Formula; Symmetry; System; Method; Remark; Volume [Å3/atom]; expt.
monoclinic MgSnO3; No. 11; biaxial ε_∥ = +3%, (001) plane; r2SCAN+D3(BJ); -; 14.1; -
triclinic ordered MgAu2Se0.5S3.5; No. 1; -; PET-OMat-S (machine-learned potential); -; 20.2; -
cubic BaSrCrTaO6; No. 216; -; DFT-r2SCAN; not the ground state; 12.7; -
TaNbSi2C4; P3m1; -4.5% biaxial strain in the (10-10) plane; DFT (LDA); -; 11.3; -
Fr2NaScBr2Cl4; I4/mmm; -; AM05; -; 32.0; -
tetragonal ScPt2In; No. 123; -; DFT-r2SCAN; -; 17.6; -
dreyerite (BiVO4); -; +4.5% [001] uniaxial strain; revTPSS; -; 14.7; unstrained BiVO4 (I41/amd): volume = 14.63 Å³/atom (diffraction)
tetragonal ZrSn; No. 123; -; DFT (LDA); -; 21.1; -
orthorhombic Si2Ge3C; No. 44; P = 10 GPa; DFT-PBEsol; -; 16.3; -
monoclinic LaSnN2I; No. 11; P = 2 GPa; DFT-r2SCAN; -; 23.2; -
trigonal InGa2P3; No. 156; -; DFT (LDA); -; 21.5; -
monoclinic ordered MgS0.6Se0.4; No. 8; biaxial ε_∥ = -1.2%, (001) plane; PET-OMAD-S (machine-learned potential); -; 23.7; -
monoclinic GaBr2; No. 12; -; HSE06+D3; -; 34.6; -
rhombohedral CsLaIn2I6; No. 146; -; DFT (LDA); -; 45.5; -
orthorhombic SiS2; No. 72; -3% [100] uniaxial strain; r2SCAN+D3(BJ); -; 24.1; unstrained SiS2 (Ibam): volume = 24.96 Å³/atom (diffraction)
orthorhombic BaPtGaSn2; No. 44; -; DFT-PBEsol; -; 24.8; -